compound	space group	case	functional	remark	result	expt.
Pt₃Co₈	C2/m	-	DFT (r2SCAN)	-	shear modulus G 86 GPa; modulus of elasticity 227 GPa	-
PdHf₄C₃	R3̄m	compare: mixture	LDA against the same mixture relaxed again	-	ΔE_LDA vs. competing-phase mixture 58 meV per atom	-
β-SrSi2	I41/amd	-	r2SCAN, at 300 K with vibrations	-	vibrationally corrected r²SCAN volume at 300 K 23.17 Å³/atom	volume = 22.63 Å³/atom (diffraction)
Bi₂Mg₃Te	C2/m	gap: HSE06, wavelength: 193, period: 100, width: 30, height: 150	an index that was given by hand	with an index that was given by hand	wire-grid PER at 193 nm 14.6 dB; wire-grid transmittance T at λ = 193 nm 26 %; film n at 193 nm 1.31; film k at 193 nm 1.70	-
Sc5SiTe4	I4/m	(110) surface	r2SCAN+rVV10	-	specific surface energy 0.71 J m⁻²	-
RuPr₃Cl₃	Pnma	-	r2SCAN, from the optical spectrum	-	intraband plasma frequency 1.33 eV	-
MgAg6Sn	Pmm2	spin-orbit: if heavy	the Boltzmann equation for a metal (r2SCAN, scaled by Ziman's formula, with PBEsol's spin-orbit correction)	-	electrical resistivity due to phonon scattering at 77 K in the Ziman approximation, using r2SCAN with any correction for spin-orbit interaction 1.79 uOhm cm	-
InCuSc	P6₃/mmc	-	DFT (r2SCAN)	-	ρ_calc 6.61 g/cm3; formation energy with respect to competing phases 46 meV per atom; electronic density of states at the Fermi level N(E_F) 0.64 per eV per atom	-